{"compound": "Rb6H4IBr", "space_group": "C2/m, no. 12", "method": "hybrid DFT (HSE06)", "theoretical band gap [eV]": 4.2}
{"compound": "VPtS2Se2", "space_group": "P3m1", "method": "HSE06+D3(BJ)", "magnetic moment [μB/atom]": 0.2}
{"compound": "FrCdICl2", "space_group": "P4/mmm, no. 123", "method": "hybrid DFT (HSE06)", "formation energy [eV/atom]": -1.4}
{"compound": "corundum-type gallium oxide", "experiment": "band gap 5.1 eV (α, corundum)", "method": "evGW0@PBEsol", "theoretical band gap [eV]": 4.8}
{"compound": "Ca2LaTaO6", "space_group": "C2/m", "method": "MACE-MPA-0 (machine-learned potential)", "volume [Å³/atom]": 15}
{"compound": "beta-tungsten trioxide", "space_group": "Pbcn, no. 60", "system": "uniaxial [100] strain of +0.5%", "experiment": "unstrained WO3 (P21/c): volume 13.22 Å³/atom (diffraction)", "method": "DFT (PBEsol)", "volume [Å³/atom]": 14}
{"compound": "Ga2AlN3", "space_group": "I-4m2, no. 119", "system": "uniaxial [110] strain of +1.6%", "method": "DFT (PBEsol)", "remark": "without LO-TO splitting", "highest zone-center phonon [cm-1]": 725}
{"compound": "LaIrAl3", "space_group": "I4mm, no. 107", "method": "DFT (r2SCAN)", "lowest optical phonon at the zone centre (negative if imaginary) [cm⁻¹]": 72.55}
{"compound": "zinc-blende GaN", "space_group": "F-43m", "experiment": "band gap 3.3 eV (cubic)", "method": "hybrid DFT (HSE06)", "theoretical band gap [eV]": 3.0}
{"compound": "Eu4AgAs", "space_group": "Cmmm", "method": "r²SCAN+D3(BJ)", "spin polarisation near the Fermi level [%]": 68.94, "shear modulus (Hill average) [GPa]": 18.44, "Young's modulus (Hill average) [GPa]": 45.02, "largest spin moment on one atom [μB]": 7.125, "Poisson's ratio (Hill average)": 0.221, "longitudinal speed of sound in a polycrystal [km/s]": 2.664}
{"compound": "Zn5S3Se2", "space_group": "R3m, no. 160", "method": "DFT (r2SCAN)", "remark": "without LO-TO splitting", "highest zone-center phonon [cm-1]": 335}
{"compound": "SrIrRhS6", "space_group": "P312, no. 149", "method": "hybrid DFT (HSE06)", "theoretical band gap [eV]": 0.0}
{"compound": "RhAsTe", "space_group": "P213, no. 198", "method": "hybrid DFT (HSE06)", "remark": "doubtful: it includes the strain energy of another functional's geometry", "formation energy [eV/atom]": -0.7}
{"compound": "LaFeF6", "space_group": "Fm-3m, no. 225", "method": "hybrid DFT (HSE06)", "largest spin moment on one atom [μB]": 4.292}
{"compound": "RbK2CuSe2", "space_group": "I4/mmm, no. 139", "method": "PBEsol+D3", "theoretical band gap [eV]": 1.6}
{"compound": "As2Sb2S3Se3", "space_group": "R3m, no. 160", "method": "r²SCAN+D3(BJ)", "density [g/cm³]": 5.120, "mean distance to the nearest neighbour [Å]": 2.655, "lattice constant a [Å]": 3.820, "lattice constant c [Å]": 55.93, "mean distance from the As site to its 6 nearest neighbours [Å]": 2.695}